According to HSE06, BaAg2Si2 [No. 139] ((110) biaxial strain, ε_∥ = +2%, ε_⊥ = 0) has a N(E) within ~0.2 eV of E_F of 0.317 states/eV per atom, a ΔE vs. the undeformed cell of 8.450 meV/atom and a mean biaxial stress (tension positive) of 2.887 GPa. At the MS2 level, copper dialuminide [No. 10] shows a N(E) within ~0.2 eV of E_F of 0.279 states/eV per atom. According to vdW-DF3-opt2, Mg2ScZn [No. 216] has a N(E) within ~0.2 eV of E_F of 0.455 states/eV per atom and an average v_F of 5.735 10⁵ m/s. According to PBEsol+SOC, PrNiSi [P4/nmm] has a N(E) within ~0.2 eV of E_F of 2.471 states/eV per atom, a maximum local spin moment of 1.918 μB and a maximum absolute m_orb over all atomic sites of 1.463 μB. According to LDA, AgCuAl2 [Cmme] (on the lattice of IrCuAl2) has a N(E) within ~0.2 eV of E_F of 0.321 states/eV per atom. According to r²SCAN+rVV10, Ba2Pt2SnSbGe4 [No. 38] has a N(E) within ~0.2 eV of E_F of 0.337 states/eV per atom. At the r²SCAN+SOC level, ZrPt2Se4Te2 [No. 164] shows a N(E) within ~0.2 eV of E_F of 0.259 states/eV per atom. At the PBEsol level, BaCuGaGe2 [I-4m2] (on the lattice of BaAgGaGe2) shows a N(E) within ~0.2 eV of E_F of 0.316 states/eV per atom, a polarization-averaged intraband plasma energy of 3.148 eV, an in-plane Drude plasma frequency of 3.269 eV, a Drude ħω_p (c-axis component) of 2.891 eV, a ρ × λ (directional average) of 31.31 10⁻¹⁶ Ω m² and an ab-plane ρ × λ of 29.57 10⁻¹⁶ Ω m². At the r2SCAN level, SrCuPtSn2 [No. 119] shows a N(E) within ~0.2 eV of E_F of 0.444 states/eV per atom, a polarization-averaged intraband plasma energy of 5.440 eV, an in-plane Drude plasma frequency of 5.375 eV, a Drude ħω_p (c-axis component) of 5.566 eV, a ρ × λ (directional average) of 13.41 10⁻¹⁶ Ω m² and an ab-plane ρ × λ of 12.87 10⁻¹⁶ Ω m². At the HISS level, ordered SrCdSi0.5Ge0.5 [No. 99] shows a N(E) within ~0.2 eV of E_F of 0.115 states/eV per atom. At the optB86b-vdW level, A15 elemental iron [No. 223] shows a N(E) within ~0.2 eV of E_F of 1.186 states/eV per atom, a spin polarization near the Fermi level of -8.83 % and a maximum local spin moment of 2.290 μB. Measurements on Fe (γ (fcc)) find an ordered moment of 0.7 μB (for Fe, precipitates in fcc copper, 1.5-4.6 K, neutron diffraction). According to r2SCAN, B19 MoIr [No. 51] (under uniaxial strain of -1% in the [001] direction) has a N(E) within ~0.2 eV of E_F of 0.647 states/eV per atom, an average v_F of 6.002 10⁵ m/s, a ΔE vs. the undeformed cell of 2.405 meV/atom and a uniaxial stress σ (positive in tension) of -5.124 GPa. According to OFR2, Hf2CrN3 [Immm] (+1.5% biaxial strain in the (001) plane) has a N(E) within ~0.2 eV of E_F of 0.273 states/eV per atom, a spin polarization near the Fermi level of -21.90 % and a maximum local spin moment of 2.700 μB. At the HISS level, PdIrGe [No. 186] shows a N(E) within ~0.2 eV of E_F of 0.287 states/eV per atom. At the PBEsol level, Ga3BN2As2 [No. 8] shows a N(E) within ~0.2 eV of E_F of 0.085 states/eV per atom, a Hill-averaged shear modulus G_H of 66.82 GPa, an E_VRH of 168.7 GPa, a Poisson's ratio (Voigt–Reuss–Hill average) of 0.262, a longitudinal wave velocity of the polycrystalline aggregate of 6.033 km s⁻¹ and a polycrystalline transverse sound velocity of 3.426 km s⁻¹. According to MS2, Ni2Sn3 [No. 194] has a N(E) within ~0.2 eV of E_F of 0.319 states/eV per atom. According to PBEsol, Cu3SbS4 [P-43m] has a N(E) within ~0.2 eV of E_F of 0.283 states/eV per atom, a Hill-averaged shear modulus G_H of 25.59 GPa, an E_VRH of 69.53 GPa, a single-crystal elastic constant C11 of 104.5 GPa, a single-crystal elastic constant C12 of 70.92 GPa and a single-crystal elastic constant C44 of 33.95 GPa. According to PBEsol, PtAu3 [No. 12] ((001) biaxial strain, ε_∥ = +2.4%, ε_⊥ = 0) (remark: doubtful: the average over energy may be far from the value at the Fermi level itself, and can even change the other way) has a N(E) within ~0.2 eV of E_F of 0.413 states/eV per atom. According to r²SCAN-L, WRu2Cu [No. 225] has a N(E) within ~0.2 eV of E_F of 1.104 states/eV per atom and an average v_F of 3.014 10⁵ m/s. At the r2SCAN level, TiCuB [No. 164] (constrained to the TiAuB lattice) shows a N(E) within ~0.2 eV of E_F of 0.564 states/eV per atom, a polarization-averaged intraband plasma energy of 2.381 eV, an in-plane Drude plasma frequency of 2.433 eV, a Drude ħω_p (c-axis component) of 2.273 eV, a ρ × λ (directional average) of 20.19 10⁻¹⁶ Ω m² and an ab-plane ρ × λ of 19.36 10⁻¹⁶ Ω m². At the AM05 level, hexagonal Fe3Sn shows a N(E) within ~0.2 eV of E_F of 0.656 states/eV per atom, a spin polarization near the Fermi level of -9.73 % and a maximum local spin moment of 2.364 μB. In the lab, Fe3Sn (P63/mmc) shows an ordered moment of 2.27 μB (single crystal, for Fe, 2 K, SQUID saturation magnetisation per Fe). At the r²SCAN+SOC level, D03 triiron silicide shows a N(E) within ~0.2 eV of E_F of 0.743 states/eV per atom, a maximum local spin moment of 2.603 μB and a maximum absolute m_orb over all atomic sites of 0.052 μB. When it is measured, the ordered moment is 1.2 μB (for Fe). At the PBEsol level, Ta2W2Mo [I4mm] (+3% uniaxial strain along [100]) shows a N(E) within ~0.2 eV of E_F of 0.501 states/eV per atom, a ΔE vs. the undeformed cell of 14.96 meV/atom and a uniaxial stress σ (positive in tension) of 9.501 GPa. At the PBEsol level, LiNi2P2 [No. 139] shows a N(E) within ~0.2 eV of E_F of 0.502 states/eV per atom. According to r2SCAN, Pt3CuAl2 [No. 156] (ε_biax = +2.4% in the (0001) plane) has a N(E) within ~0.2 eV of E_F of 0.467 states/eV per atom, a ΔE vs. the undeformed cell of 13.24 meV/atom and a mean biaxial stress (tension positive) of 5.738 GPa. At the HSE06 level, Zr2GaC [R3m] shows a N(E) within ~0.2 eV of E_F of 0.239 states/eV per atom and an average v_F of 6.277 10⁵ m/s. At the PBEsol level, Y2SiTe [P4/mmm] shows a N(E) within ~0.2 eV of E_F of 0.264 states/eV per atom, an average v_F of 5.018 10⁵ m/s, a Hill-averaged shear modulus G_H of 36.84 GPa, an E_VRH of 94.27 GPa, a single-crystal elastic constant C11 of 112.2 GPa and a single-crystal elastic constant C12 of 81.74 GPa. At the vdW-DF2 level, VMoSi3Ge [No. 8] (ε_biax = +3% in the (100) plane) shows a N(E) within ~0.2 eV of E_F of 0.429 states/eV per atom, a ΔE vs. the undeformed cell of 22.58 meV/atom and a mean biaxial stress (tension positive) of 7.851 GPa. According to SG4, Hf2Pb [No. 63] has a N(E) within ~0.2 eV of E_F of 0.798 states/eV per atom. At the HSE06 level, AlZr2Au3 [No. 123] (constrained to the MgZr2Au3 lattice) shows a N(E) within ~0.2 eV of E_F of 0.573 states/eV per atom. At the PBEsol level, BaEu4Sc [No. 123] shows a N(E) within ~0.2 eV of E_F of 1.650 states/eV per atom, a spin polarization near the Fermi level of 28.71 %, a Hill-averaged shear modulus G_H of 10.76 GPa, an E_VRH of 26.69 GPa, a single-crystal elastic constant C11 of 29.97 GPa and a single-crystal elastic constant C12 of 6.89 GPa. According to r2SCAN, Zr6Zn2P [No. 189] has a N(E) within ~0.2 eV of E_F of 1.223 states/eV per atom.